Simulation summary

1. Al$_2$B$_2$PN$_3$ (space group Pm, no. 6): SCAN (remark: doubtful: it includes the strain energy of another functional's geometry) ΔE$_{mix}$ vs. Pmc21 AlBN$_2$ and Pmc21 AlBP$_2$ 425.2 meV per atom
2. LaSi$_2$NbO$_8$ (space group I$\bar{4}$m2, no. 119): PBE volume 12.2 Å³/atom
3. PbSnSeTe (space group R3m), (11-20) surface, 6.6 Å film: PBEsol surface formation energy 0.45 J/m2
4. SrGeMoO$_6$ (space group P312, no. 149), (11$\bar{2}$0) surface, 5.2 Å film: PBE computed E$_g$ (direct) 2.530 eV
5. TiPtSi$_2$ (space group Pmn2$_1$, no. 31): LDA near-Fermi-level density of states (DOS, window half-width ≈ 0.2 eV) 0.418 states/eV per atom
6. cadmium indium sulfide (space group Fd$\bar{3}$m, no. 227): PBEsol volume 22.8 Å³/atom [experiment: volume = 22.48 Å³/atom (diffraction)]
7. HfZr$_5$N$_6$ (space group P$\bar{1}$, no. 2), Sc$_{Zr}$ center (site 2 of 3), 1 in 10: PBE near-Fermi-level density of states (DOS, window half-width ≈ 0.4 eV) 0.296 states/eV per atom
8. Sc$_6$VTe$_2$ (space group P$\bar{6}$2m, no. 189): r2SCAN+rVV10 near-Fermi-level density of states (DOS, window half-width ≈ 0.4 eV) 0.666 states/eV per atom